First-principles data

rock-salt GeSe [Fm-3m] / r2SCAN+rVV10 / longitudinal speed of sound in a polycrystal: 4.793 km/s / transverse speed of sound in a polycrystal: 2.935 km/s / elastic Debye temperature: 344.6 K
Mg2O3Zn [#164], +2% axial strain along [0001] at fixed cross-section / PET-OMAD-S (machine-learned potential) (remark: without LO-TO splitting) / highest zone-center phonon: 591 cm⁻¹
cubic titanium hydride, +1.2% uniaxial deformation along [111] / PBEsol / volume: 7.0 Å³ per atom; vs experiment: unstrained TiH2 (Fm-3m): volume 7.25 Å³/atom (diffraction)
Pb6SeTe5 [P-3m1], +1% uniaxial strain along [11-20] / PBEsol / volume: 32.7 Å³ per atom
iron digermanide (FeGe2) [#69], (110) biaxial strain, ε = +1% / PBEsol / energy relative to the unstrained cell: 2.642 meV/atom / mean in-plane stress, positive in tension: 3.118 GPa
GaAlNP [P3m1] / PBEsol / volume: 15.0 Å³ per atom
ZrPtS2Se2 [P2/m] / PBE+D3(BJ) / density: 6.609 g/cm³ / mean distance to the nearest neighbour: 2.496 Å / lattice constant a: 5.889 Å / lattice constant b: 3.684 Å / lattice constant c: 5.923 Å / β of the conventional cell: 96.38 °
Al6GeSi [#187], -1.5% uniaxial deformation along [1-100] / PBE / lattice constant a: 5.637 Å / lattice constant c: 4.776 Å / density: 3.277 g/cm³ / mean distance to the nearest neighbour: 2.800 Å / shortest distance from Ge to its first shell of neighbours: 2.803 Å / longest distance from Ge to its first shell of neighbours: 2.911 Å